{"formula": "Sn2CSiO8", "sg": "C2", "case": "+3% biaxial strain in the (100) plane, other dimensions held", "xc": "DFT-PBE", "remark": "doubtful", "hole mass (harmonic mean over directions) [m_e]": 8.442}
{"formula": "B20 CoSi", "sg": "P213", "xc": "DFT (LDA)", "longitudinal speed of sound in a polycrystal [km/s]": 7.929, "transverse speed of sound in a polycrystal [km/s]": 4.418, "elastic Debye temperature [K]": 672.1, "lab value": "Debye temperature 625 K (B20, from elastic constants)"}
{"formula": "ordered Ge0.75Si0.25", "sg": "P-3m1", "xc": "DFT-PBE", "formation energy [eV per atom]": 0.0}
{"formula": "Li2TaNbO6", "sg": "R3", "xc": "optB88-vdW", "hole mass (harmonic mean over directions) [m_e]": 2.093}
{"formula": "ordered AlP0.5As0.5", "sg": "P3m1", "case": "+3% uniaxial strain along [0001], other dimensions held", "xc": "r2SCAN+D3(BJ)", "mean electronic relative permittivity": 7.795}
{"formula": "Bi1 O2 Rb1", "sg": "R-3m", "xc": "MACE-MPA-0 (machine-learned potential)", "formation energy [eV per atom]": -1.4}
{"formula": "CsCl-type CaPd", "sg": "Pm-3m", "xc": "DFT-PBEsol", "calculated band gap [eV]": 0.0}
{"formula": "Cl6 In1 Li1 Tl2", "sg": "P-3m1", "case": "+2% uniaxial strain along [0001]", "xc": "DFT-PBE", "mean transverse strain [%]": -0.022}
{"formula": "cubic CsGeI3", "sg": "Pm-3m", "xc": "DFT-r2SCAN", "volume [Å³ per atom]": 42, "lab value": "CsGeI3 (R3m): volume 42.79 Å³/atom (293 K, diffraction)"}
{"formula": "rock-salt CsF", "sg": "Fm-3m", "xc": "DFT-PBEsol", "electron effective mass [electron masses]": 0.40}
{"formula": "C4 V1 Zr3", "sg": "Pm-3m", "case": "on the lattice of Zr3TaC4", "xc": "DFT-PBEsol", "mean distance to the nearest neighbour [Å]": 2.303, "mean distance from the V site to its 6 nearest neighbours [Å]": 2.303}
{"formula": "ordered Ta0.5Nb0.5Ru3", "sg": "P4/mmm", "xc": "DFT (LDA)", "remark": "doubtful: it includes the strain energy of another functional's geometry", "formation energy [eV per atom]": -0.1}
{"formula": "Ga1 Ti2", "sg": "P6_3/mmc", "case": "+2% uniaxial strain along [11-20], other dimensions held", "xc": "DFT (LDA)", "density of states within about 0.2 eV of the Fermi level [states/eV per atom]": 1.252}
{"formula": "Nb1 O6 Sr2 Zr1", "sg": "P4/mmm", "xc": "DFT-PBE", "density of states within about 0.2 eV of the Fermi level [states/eV per atom]": 0.202}
{"formula": "LaBiAl2O6", "sg": "P4/mmm", "xc": "DFT-r2SCAN", "remark": "doubtful", "electron effective mass [electron masses]": 0.44}
{"formula": "Ir11 Ni1", "sg": "P-6m2", "case": "at 4 GPa", "xc": "DFT-PBE", "lowest optical phonon at the zone centre (negative if imaginary) [cm⁻¹]": 25.03}
{"formula": "Mo1 S1 Se3 W1", "sg": "Cm", "xc": "PET-OMat-S+D3(BJ) (machine-learned potential)", "shear modulus (Hill average) [GPa]": 36.07, "Young's modulus (Hill average) [GPa]": 89.10, "Poisson's ratio (Hill average)": 0.235}
{"formula": "NaCl-type GdN", "case": "at 12 GPa", "xc": "DFT-HSE06", "largest spin moment on one atom [μB]": 6.880, "lab value": "GdN (Fm-3m): ordered moment 7 μB (film, 79.4 nm, for Gd, SQUID saturation magnetisation)"}
{"formula": "Ba2 O6 Ti1 Zr1", "sg": "Fm-3m", "case": "+3% uniaxial strain along [001]", "xc": "rigid-ion Morse (force field)", "energy relative to the unstrained cell [meV/atom]": 6.253, "uniaxial stress, positive in tension [GPa]": 4.644}
{"formula": "zinc-blende ZnS", "sg": "F-43m", "case": "+0.75% biaxial strain in the (110) plane", "xc": "DFT-PBEsol", "lowest optical phonon at the zone centre (negative if imaginary) [cm⁻¹]": 274.1, "mean electronic relative permittivity": 6.070, "long-wavelength refractive index (mean over directions)": 2.464, "lab value": "unstrained ZnS (cubic, F-43m): refractive index 2.35 (at 633 nm, bulk, mean index); unstrained ZnS (zincblende, F-43m): electronic permittivity 5.14"}
{"formula": "B1 Mn1 O5 P1", "sg": "P3_121", "xc": "PBE+U", "volume [Å³ per atom]": 10}
{"formula": "ordered Mn3Ge0.5Si0.5", "sg": "P4/mmm", "xc": "RPBE", "remark": "not the ground state", "density of states within about 0.2 eV of the Fermi level [states/eV per atom]": 1.069, "spin polarisation near the Fermi level [%]": 47.38, "largest spin moment on one atom [μB]": 1.886}
{"formula": "Au2 Th1", "sg": "P6/mmm", "case": "at 3 GPa", "xc": "WC", "remark": "doubtful", "mean Fermi velocity [10⁵ m/s]": 4.548}
{"formula": "ordered Hf0.25Zr0.75S2", "sg": "I-42m", "xc": "SevenNet-0+D3(BJ) (machine-learned potential)", "remark": "without LO-TO splitting", "highest zone-center phonon [cm⁻¹]": 335}